Calculated properties

DFT (PBEsol) gives Co₄Fe₃Pd intermetallic (P6̄m2, hexagonal) a volume per atom of 11 A^3/atom.

HSE06 hybrid DFT gives strontium palladium bromide (SrPdBr₆) (R3̄, rhombohedral) a volume per atom of 31 A^3/atom.

DFT (PBEsol) predicts that calcium zinc nitride (Ca₆Zn₂N) (Fm3̄m, cubic) has a volume per atom of 26 A^3/atom.

rVV10 gives urea phase IV (CH₄N₂O) (1 GPa) (remark: doubtful) a volume per atom of 8 A^3/atom.

PET-MAD-S 1.6 (machine-learned potential) gives Cd2Zn2S3Se (P3m1) a volume per atom of 23 A^3/atom.

DFT (PBEsol) gives HfNi8 (I4/mmm) a volume per atom of 11 A^3/atom.

DFT (PBEsol) gives nickel cobalt germanide (NiCo₅Ge₃) (P6₃/mcm, hexagonal) (4 GPa) a volume per atom of 11 A^3/atom.

DFT (PBEsol) gives scandium titanium vanadium oxide (ScTi₂VO₆) (R3, rhombohedral) (R3 configuration, 88% heteroatomic pairs) (remark: doubtful) a volume per atom of 10 A^3/atom.

HSE06+D3 predicts that Ge₃As₂Sb (C2/m, monoclinic) ((001) biaxial strain, ε = +3%) has a volume per atom of 27 A^3/atom.

PET-OMAD-S+D3(BJ) (machine-learned potential) gives Ga₄B₃As₇ (R3m, rhombohedral) ((0001) biaxial strain, ε = -1%) a volume per atom of 18 A^3/atom.

DFT (PBEsol) predicts that TaRu (P4/mmm) (-1.5% uniaxial strain along [001]) has a volume per atom of 15 A^3/atom. Measurements on unstrained TaRu (P4/mmm) find a volume of 15.79 Å³/atom (diffraction).

r2SCAN+D3(BJ) predicts that CO2 (Pnma) (at 3 GPa) has a volume per atom of 12 A^3/atom. When CO2 (Pa-3) at ambient pressure is measured, the volume is 14.82 Å³/atom (150 K, diffraction).